| formula | space group | system | method | remark | result | experiment |
|---|---|---|---|---|---|---|
| AlB3P2As2 | P3m1 | - | HSE06 hybrid DFT | - | DOS near E_F (about ±0.2 eV) 0.067 states/eV per atom | - |
| rhombohedral La2Ni7 | - | - | r2SCAN meta-GGA | - | crystal density 8.665 g/cc; average distance from each atom to its closest neighbor 2.545 angstrom; a-axis length 4.991 angstrom; c 36.70 angstrom; mean interatomic distance between lanthanum and its 16 nearest neighbouring atoms 3.067 angstrom | La2Ni7 (Ce2Ni7 type, P63/mmc): density = 8.36 g/cm³ (X-ray density, X-ray powder diffraction) |
| Nb4Sn3 | I4/mmm | Ga at the Sn position (14-fold site), 1 in every 15 substituted | HSE06 hybrid DFT | doubtful | energy of substitution -0.22 eV | - |
| Hf4SiC2 | P2_1/m | neutral Si vacancy, 28-atom supercell, elemental reference states | MACE-MPA-0 (machine-learned potential) | - | defect formation energy 2.21 eV | - |
| NpPd2Ge2 | I4/mmm | (1 0 0) surface plane, 8.2 Å thick layer | HSE06 hybrid DFT | - | spin polarization ratio near the Fermi energy 17.00 % | - |
| Zr3Fe2Cu2P4 | P-3m1 | Hf at the Zr position (next to 6 Cu and 6 P), 1 in every 9 substituted | DFT (PBEsol) | - | energy of substitution 0.39 eV | - |
| In2AsSb | Pmc2_1 | - | r2SCAN meta-GGA | - | a-axis length 4.467 angstrom; unit-cell edge length b 7.741 angstrom; c 7.353 angstrom | - |
| Pb4Sn3S5Se2 | Cm | neutral S antisite on the Pb site (site 1 of 4), 42-atom supercell, elemental reference states | DFT (PBEsol) | - | defect formation energy 2.03 eV | - |
| InAl5Sb6 | P3m1 | Pb substituting for In, 1 in 4 | r2SCAN meta-GGA | - | a-axis length 4.415 angstrom; c 21.75 angstrom; average distance from the dopant site to its 4 nearest neighbors 2.931 angstrom; lattice volume change on a per-atom basis 0.742 % | - |
| HfZr2Rh3 | Immm | - | r2SCAN meta-GGA | - | volume 17.9 A^3/atom | - |
| Cs2Cd2Br5Cl | I4/mmm | - | r2SCAN meta-GGA | - | volume 33.3 A^3/atom | - |
| SiGe3O8 | Cc | - | r2SCAN meta-GGA | - | crystal density 4.054 g/cc; average distance from each atom to its closest neighbor 1.683 angstrom; a-axis length 7.355 angstrom; unit-cell edge length b 13.01 angstrom; c 7.302 angstrom; conventional unit-cell parameter β 118.7 ° | - |
| ZrSnSSe3 | Pm | - | r²SCAN+D3(BJ) | - | CBM effective mass 0.82 m_0 | - |
| Rh2O3(II)-type gallium sesquioxide | - | (1 0 0) surface plane, 3.7 Å thick layer | r²SCAN+D3(BJ) | - | E_surf 1.64 J m-2 | - |
| TiTa3V8 | P3m1 | neutral V vacancy (site 2 of 4), 36-atom cell, from the pure elements | r2SCAN meta-GGA | - | defect formation energy 2.27 eV | - |
| Cu2SiSe3 | Cmc21 | (100) surface, 17.2 Å film | HSE06 hybrid DFT | - | theoretical VBM–CBM gap 2.04 eV | - |
| LaCoIr | Imma | Pt at the Co position, with 8.33% platinum | DFT (PBEsol) | - | DOS near E_F (about ±0.4 eV) 1.112 states/eV per atom | - |
| silver antimony ditelluride (AgSbTe2) | C2/m | (0 1 0) surface plane, 6.5 Å thick layer | GAM | - | E_surf 0.29 J m-2 | - |
| chalcopyrite ZnSiAs2 | I-42d | Ni substituting for Zn, 1 in 8 | HLE16 | - | total spin magnetic moment of the cell 1.924 μB; highest spin magnetic moment among all atomic sites 0.856 μB | - |
| nickel(IV) oxide (NiO2) | R-3m | ultrathin sheet, number of layers: 4 | DFT-LDA | - | ionization energy 8.18 eV | - |
| rock-salt zinc monoxide | - | Ag at the Zn position, 1 in every 16 substituted | vdW-DF2 | doubtful: it includes the strain energy of another functional's geometry | energy of substitution 3.12 eV | - |
| Mg2Cr2O7 | C2/m | (1 1 0) surface plane, 14.8 Å thick layer | DFT (PBEsol) | - | E_surf 0.64 J m-2 | - |
| NiAu8 | I4/mmm | (0 0 1) surface plane, 8.0 Å thick layer | mBEEF | doubtful: it includes the strain energy of another functional's geometry | E_surf 1.00 J m-2 | - |
| PdNi3 | P4/mmm | - | DFT (PBEsol) | - | min. optical phonon freq. at Γ (imag. as negative) 127.0 cm-1 | - |
| TaIrAl | P-62m | neutral Al antisite on the Ta site, 27-atom simulation cell | rev-vdW-DF2 | - | DOS near E_F (about ±0.4 eV) 0.434 states/eV per atom | - |
| Ti2Ir2CoCuAl2 | P-4m2 | neutral Co vacancy, 32-atom simulation cell | r2SCAN meta-GGA | - | DOS near E_F (about ±0.4 eV) 0.464 states/eV per atom; spin polarization ratio near the Fermi energy 23.79 %; total spin magnetic moment of the cell 2.349 μB; highest spin magnetic moment among all atomic sites 1.451 μB | - |
| iron monoboride (FeB) | I4_1/amd | - | DFT (PBEsol) | - | magnetic moment per atom 0.65 μB/atom | FeB (Pnma): saturation moment per atom = 0.56 μB (extrapolated to 0 K) |
| Ca3AsP2 | P-62m | neutral Ca vacancy (site 1 of 2), 36-atom supercell, elemental reference states | AM05 | doubtful: it includes the strain energy of another functional's geometry | defect formation energy 3.91 eV | - |
| Ca2H3Br | P-3m1 | (10-10) surface plane, 10.0 Å thick layer | HSE06 hybrid DFT | - | electron affinity 1.17 eV | - |
| BaPbO3 | Imma | - | r2SCAN meta-GGA | - | a-axis length 6.046 angstrom; unit-cell edge length b 8.536 angstrom; c 6.118 angstrom | a = 6.02, b = 6.063, c = 8.501 Å (orthorhombic distorted perovskite, ceramic, 300 K, Ibmm setting, X-ray powder diffraction, on the paper's own axes) |
| ScFe5Ga7 | Imm2 | neutral interstitial H, 26-atom simulation cell | r2SCAN meta-GGA | - | DOS near E_F (about ±0.4 eV) 0.411 states/eV per atom; spin polarization ratio near the Fermi energy -19.99 %; total spin magnetic moment of the cell 22.59 μB; highest spin magnetic moment among all atomic sites 2.703 μB | - |
| Ni3Sb | Pm-3n | - | r²SCAN+rVV10 | doubtful: the average over energy may be far from the value at the Fermi level itself, and can even change the other way | DOS near E_F (about ±0.4 eV) 1.072 states/eV per atom | - |